Calculated properties

## Sb3B5N8 in P3m1
r2SCAN+D3(BJ)+SOC results
average DOS within approximately ±0.4 eV of the Fermi level: 0.082 states/eV per atom

## FeO in I-4m2
revPBE results
average DOS within approximately ±0.4 eV of the Fermi level: 1.152 states/eV per atom
highest spin moment of any atom: 2.907 Bohr magnetons
lab value: FeO (Fm-3m): ordered moment 4.03 μB (for Fe, for the composition Fe₀.₉₉O, at 8 K, by neutron diffraction, on a powder)

## Mn4 Sc1 Ta1 in P-6m2
GGA-PBEsol results
average DOS within approximately ±0.4 eV of the Fermi level: 1.287 states/eV per atom

## Ag4 In6 Rb1 in P-6m2, P = 8 GPa
SCAN results
average DOS within approximately ±0.4 eV of the Fermi level: 0.281 states/eV per atom

## C2 Ge1 Si3 in Cm
PBE+D3 results
average DOS within approximately ±0.4 eV of the Fermi level: 0.147 states/eV per atom

## C6 Ta5 V1 in P-3m1
GGA-PBEsol results
average DOS within approximately ±0.4 eV of the Fermi level: 0.352 states/eV per atom

## Li1 Na2 Te3 in Cmcm
GGA-PBEsol results
average DOS within approximately ±0.4 eV of the Fermi level: 0.346 states/eV per atom

## B4 Re1 Tc1 in C2/m, (001) plane strained biaxially by -0.75%
GGA-PBE results
average DOS within approximately ±0.4 eV of the Fermi level: 0.214 states/eV per atom

## Hf3Ti2NbN6 in Amm2, +3.38% shear strain between [001] and [010]
GGA-PBE results
average DOS within approximately ±0.4 eV of the Fermi level: 0.353 states/eV per atom
energy difference ΔE with respect to the unstrained lattice: 6.944 meV atom⁻¹
shearing stress: 6.049 GPa

## Se8 Sn2 Ti1 Zr1 in P2/m, cell parameters taken from ZrTiSn2S8
PBE+D3(BJ) results
average DOS within approximately ±0.4 eV of the Fermi level: 0.277 states/eV per atom

## C1 N1 Zr2 in P4/mmm
DFT-LDA results
average DOS within approximately ±0.4 eV of the Fermi level: 0.255 states/eV per atom

## Re2 S1 Se3 in P-3m1
DFT-LDA results
average DOS within approximately ±0.4 eV of the Fermi level: 0.685 states/eV per atom